Ag₂PdH₂ [I4/mmm] by DFT-r2SCAN -> calculated band-gap energy 0.0 eV
HfTiO₄ [P4/nbm] by SCAN -> calculated band-gap energy 3.4 eV; vs experimental value: HfTiO4 (orthorhombic, Pbcn): optical gap 3.42 eV (film, annealed, indirect allowed transition, XPS Hf:Ti 0.38:0.62, optical absorption)
Pb₂Sn₂SeS₃ [Fmm2] by DFT-r2SCAN (remark: doubtful: the gap is so narrow that the bands may be crossed or inverted) -> calculated band-gap energy 0.1 eV
MoGeSi (110) [I4mm], film 9.2 angstroms in thickness by PBE+D2 -> calculated band-gap energy 0.0 eV
Ga₂SiTe (112̄0) [P3m1], film 6.2 angstroms in thickness by DFT-PBE -> calculated band-gap energy 0.6 eV
InGa₂Al₂As₅ (010) [Cm], film 4.1 angstroms in thickness by HSE06@PBE -> calculated band-gap energy 2.4 eV
vacancy-ordered double perovskite Cs2TeCl6 [Fm-3m], (111) surface, 18.1 Å film by DFT-HSE06 -> calculated band-gap energy 3.6 eV; vs experimental value: bulk Cs2TeCl6 (Fm-3m): optical gap 2.51 eV (powder, optical absorption edge)
Y₂InGaAl₂N₆ [P1] by HSE06@PBE -> calculated band-gap energy 3.4 eV
defect chalcopyrite CdGa₂Se₄ by HSE06@PBE -> calculated band-gap energy 2.3 eV; vs experimental value: band gap 2.43 eV (single crystal, photoelectric measurements)
Y₂Ga₂AlInN₆ [P1] by LAK -> calculated band-gap energy 3.1 eV
rhombohedral Sb2Te3 [R-3m] by DFT-HSE06 -> calculated band-gap energy 0.3 eV; vs experimental value: band gap 0.28 eV
KHgAs (112̄0) [P6₃/mmc], film 9.0 angstroms in thickness by DFT-PBEsol -> calculated band-gap energy 0.8 eV; vs experimental value: bulk KHgAs (P63/mmc): band gap 0.14 eV (single crystal, thermal activation fit of resistivity)
MgZn₂Si₃N₆ [Cm] by HSE06@PBE -> calculated band-gap energy 2.5 eV
Cs3CoF6 [Fm-3m] by DFT-HSE06 (remark: not the ground state) -> calculated band-gap energy 0.0 eV
SrCdGeTe₄, (100) slab, ~13 Å thick, indexed on the ordered crystal's axes by HSE06@PBE -> calculated band-gap energy 1.1 eV
LaLuO₃ (112̄0) [P3m1], film 7.5 angstroms in thickness by DFT-r2SCAN -> calculated band-gap energy 3.4 eV; vs experimental value: LaLuO3 (Pnma): optical gap 5.6 eV (at an unstated temperature, on a single crystal)